How well do first-principles methods describe Zr2SnC MAX phase (P63/mmc)?

Thermal expansion at 300 K: calculated: PBEsol, quasi-harmonic to first order 7.4 10⁻⁶/K; r2SCAN 8 10⁻⁶/K; r2SCAN, quasi-harmonic to first order 7.7 10⁻⁶/K; PBEsol 7.6 10⁻⁶/K; PBEsol, fully quasi-harmonic 7.6 10⁻⁶/K | expt.: 8.3 10⁻⁶/K (211 MAX phase, polycrystal, dilatometry)
Lattice constant a: calculated: PBE+D3 3.336 Å; SCAN 3.376 Å; LDA 3.315 Å; r2SCAN 3.379 Å; vdW-DF2 3.465 Å; optB86b-vdW 3.365 Å; HSEsol 3.325 Å; vdW-DF3-opt2 3.364 Å; HSE06 3.35 Å; PBEsol 3.338 Å; PBE0 3.349 Å; r2SCAN+D4 3.368 Å; PBE 3.378 Å; r2SCAN0 3.351 Å | expt.: 3.36 Å; 3.358 Å (powder); 3.358 Å (211 MAX phase)
Lattice constant c: calculated: r2SCAN 14.63 Å; optB88-vdW 14.61 Å; BLYP 14.82 Å; MS2 14.66 Å; revPBE+D3 14.57 Å; HSE06 14.7 Å; HSE06+D3 14.53 Å; LDA 14.48 Å; PBE+D3 14.62 Å; BEEF-vdW 14.71 Å; PBE0 14.68 Å; PBEsol 14.57 Å; r2SCAN+rVV10 14.62 Å; PBE 14.7 Å | expt.: 14.6 Å; 14.57 Å (211 MAX phase)
Density: calculated: r2SCAN 7.19 g/cm³; PBEsol 7.39 g/cm³; PBE 7.159 g/cm³; r2SCAN+rVV10 7.25 g/cm³ | expt.: 7.16 g/cm³; 7.2 g/cm³ (theoretical density from lattice parameters)
Young's modulus: calculated: PBE0 214 GPa; HSE06+D3 249 GPa; PBE 201 GPa; PBEsol 222.1 GPa; PBE+D3 218 GPa; r2SCANh 216 GPa; HSEsol 232 GPa; B3LYP 195 GPa; r2SCAN 215 GPa; LAK 211 GPa; HSE06 221 GPa; MACE-MPA-0 (machine-learned potential) 235.8 GPa; LDA 224 GPa; r2SCAN+rVV10 220 GPa | expt.: 178 GPa